Computed values

With r2SCAN+D4+SOC, we obtain for Rb3K2CuAsP (R-3m) (R-3m order with 0% unlike pairs) (remark: doubtful: it includes the strain energy of another functional's geometry) a formation energy of -0.38 eV/atom.

With RPA@r2SCAN, we obtain for HfTi3C2Se2 (P3m1) a formation energy of -1.20 eV/atom.

Calculations on Ti2VSi2C5 (P3m1, #156) with revTPSS (remark: doubtful: it includes the strain energy of another functional's geometry) yield a formation energy of -0.06 eV/atom.

With TPSS, we obtain for Ir6VTi (P-6m2, #187) (remark: doubtful: it includes the strain energy of another functional's geometry) a formation energy of -0.59 eV/atom.

With hybrid DFT (HSE06), we obtain for Pb3MgSe4 (P-43m, #215) a formation energy of -0.61 eV/atom.

Calculations on HfScP2 (P4/mmm, #123) with DFT (r2SCAN) yield a formation energy of -1.57 eV/atom.

Calculations on InB4N2P3 (R3m) with r2SCAN+rVV10 yield a formation energy of -0.24 eV/atom.

Calculations on LuCs3F6 (Fm-3m, #225) with DFT (r2SCAN) yield a formation energy of -3.54 eV/atom.

With AM05, we obtain for PbTa2 (I4/mmm, #139) a formation energy of 0.32 eV/atom.

With rSCAN, we obtain for In4GaScAs6 (Pmm2) (remark: doubtful: it includes the strain energy of another functional's geometry) a formation energy of -0.49 eV/atom.

With DFT (PBEsol), we obtain for HgMgTe2 (P3m1) a formation energy of -0.47 eV/atom.

With MACE-MPA-0 (machine-learned potential), we obtain for AlAgSe2 (Pna21, #33) a formation energy of -0.63 eV/atom.

Calculations on Ir3Rh3Pt2Al8 (Fmm2) (Fmm2 order with 57% unlike pairs) with r2SCAN+SOC (remark: doubtful: it includes the strain energy of another functional's geometry) yield a formation energy of -1.04 eV/atom.

With vdW-DF-C09, we obtain for anti-K2NiF4-type Bi2Ca4O a formation energy of -1.74 eV/atom.

With DFT (r2SCAN), we obtain for SnPbSeTe (P2/m, #10) a formation energy of -0.43 eV/atom.

Calculations on PdPt2Se6 (P-31m, #162) (P-31m ordered phase, 33% dissimilar pairs) with HSE06+D3(BJ) (remark: doubtful: it includes the strain energy of another functional's geometry) yield a formation energy of -0.40 eV/atom.

Calculations on Nb2WReS8 (Pm) with rVV10 yield a formation energy of -1.01 eV/atom.

Experimentally, TlCuSe2 (I-42d) has a formation enthalpy of -97.91 kJ/mol (298 K, EMF with Cu4RbCl3I2 solid electrolyte). With DFT (PBEsol), we obtain for TlCuSe2 (P-4m2, #115) a formation energy of -0.20 eV/atom.

Calculations on SnPb7Se8 (Fm-3m, #225) with DFT (r2SCAN) yield a formation energy of -0.65 eV/atom.

With DFT (PBEsol), we obtain for WSnS4 (Pmmn) (remark: doubtful: it includes the strain energy of another functional's geometry) a formation energy of -0.37 eV/atom.

Calculations on TiSiSe (P4/nmm, #129) with PET-OMAD-S (machine-learned potential) yield a formation energy of -0.97 eV/atom.

Calculations on InZnAgTe3 (Cm, #8) with hybrid DFT (HSE06) (remark: doubtful: it includes the strain energy of another functional's geometry) yield a formation energy of -0.47 eV/atom.

In experiments on Pr2O2S (P-3m1), the formation enthalpy is -1743 kJ/mol (powder, average of compiled experimental values). Calculations on Pr2O2S (P-3m1, #164) with DFT (r2SCAN) yield a formation energy of -3.50 eV/atom.

With MACE-MPA-0 (machine-learned potential), we obtain for Y4OTe5 (C2/m, #12) a formation energy of -1.56 eV/atom.

Calculations on V4Si2CN (P-3m1, #164) with DFT (LDA) yield a formation energy of -0.91 eV/atom.

Calculations on GaCuMn4C2 (P-6m2, #187) with DFT (PBEsol) yield a formation energy of -0.09 eV/atom.

With SevenNet-l3i5 (machine-learned potential), we obtain for Fe4RuMn5 (P4/mmm, #123) (remark: doubtful: it relaxed to a cell whose proportions differ from the given one's by over 8%) a formation energy of 0.05 eV/atom.

With DFT (PBEsol), we obtain for Ga3In5As8 (Pmm2, #25) a formation energy of -0.22 eV/atom.

Calculations on RhFe2Cr (I4/mmm, #139) with RPA@PBEsol (remark: doubtful: it includes the strain energy of another functional's geometry) yield a formation energy of 0.00 eV/atom.

Calculations on Sn2InAuCu (P3m1, #156) with hybrid DFT (HSE06) yield a formation energy of 0.03 eV/atom.

In the lab, ZnAu (Pm-3m) shows a formation enthalpy of -46.1 kJ/mol (298 K). Calculations on ZnAu (P21/m, #11) with DFT (PBEsol) yield a formation energy of -0.22 eV/atom.

With hybrid DFT (HSE06), we obtain for Cu5MnSb (P4/mmm, #123) (remark: doubtful: it includes the strain energy of another functional's geometry) a formation energy of 0.10 eV/atom.